DFT results

RhAsS (P2<sub>1</sub>3) by r2SCAN (remark: without LO-TO splitting) -> ω<sub>max</sub>(Γ) 384 cm^-1
Ta<sub>4</sub>Pd<sub>3</sub>Pt<sub>3</sub> (Cmmm) by rev-vdW-DF2 -> average DOS within approximately ±0.4 eV of the Fermi level 0.678 states/eV per atom
Sc<sub>4</sub>PS<sub>3</sub> (Pm-3m) by PBEsol -> average DOS within approximately ±0.4 eV of the Fermi level 0.423 states/eV per atom, Hill-averaged shear modulus G<sub>H</sub> 64.32 GPa, Hill Young's modulus E<sub>H</sub> 161.4 GPa, maximum zone-centre vibrational frequency of the computational cell 359.3 cm^-1, mixing energy relative to ScS and ScP in the Fm-3m structure -35.92 meV/atom, Poisson's ratio ν<sub>H</sub> in the Hill approximation 0.255
Ir<sub>2</sub>PtCuAl<sub>2</sub> (C2) by r2SCAN -> E<sub>f</sub> -0.53 eV atom⁻¹
Nb<sub>2</sub>Mo<sub>4</sub>IrGa (Pm) by HSE06 -> calculated band gap E<sub>g</sub> 0.00 eV
Al2Te3 (Imm2) by r2SCAN -> unit cell dimension a 4.197 Å, lattice parameter b 12.69 Å, c-axis lattice parameter 6.149 Å, mass density 4.430 g/cm³, ⟨d<sub>NN</sub>⟩ 2.596 Å; vs experiment: Al2Te3 (defect wurtzite): density 4.5 g/cm³
CdGa2O4 (P-42m), +2.4% biaxial strain in the (001) plane, other dimensions held by PBEsol -> ε(0) 8.4
Hf3Ru2Ni (P4/mmm), on the lattice of Hf3Ru2Ir by r2SCAN+rVV10 -> average DOS within approximately ±0.2 eV of the Fermi level 0.678 states/eV per atom
InGa<sub>5</sub>N<sub>4</sub>As<sub>2</sub> (P1) by r2SCAN+SOC -> average DOS within approximately ±0.4 eV of the Fermi level 0.037 states/eV per atom
Cu<sub>2</sub>In (Cmcm), 2 GPa by PBEsol -> calculated band gap E<sub>g</sub> 0.00 eV
PtAl<sub>4</sub>Si (P4/mmm) by PBEsol -> average DOS within approximately ±0.2 eV of the Fermi level 0.271 states/eV per atom, Hill-averaged shear modulus G<sub>H</sub> 47.59 GPa, Hill Young's modulus E<sub>H</sub> 124.7 GPa, stiffness matrix element C11 161.6 GPa, stiffness matrix element C12 91.91 GPa, stiffness matrix element C13 84.23 GPa
In5AgS8 (F-43m) by LDA -> average volume per atom 22.1 Å³/atom
lime (calcia), 12 GPa by r2SCAN+D4 (remark: without LO-TO splitting) -> ω<sub>max</sub>(Γ) 348 cm^-1; vs experiment: CaO (Fm-3m) at ambient pressure: highest zone-centre phonon 295 cm⁻¹ (infrared dielectric response)
HfNb<sub>3</sub>CN<sub>3</sub> (Pm-3m) by PBEsol -> E<sub>f</sub> -1.22 eV atom⁻¹
NbPd<sub>4</sub> (I4/m) by MS1 -> calculated band gap E<sub>g</sub> 0.00 eV
Zn5S2SeTe2 (R3m), +1.5% uniaxial strain along [1-100] by PBEsol (remark: without LO-TO splitting) -> ω<sub>max</sub>(Γ) 323 cm^-1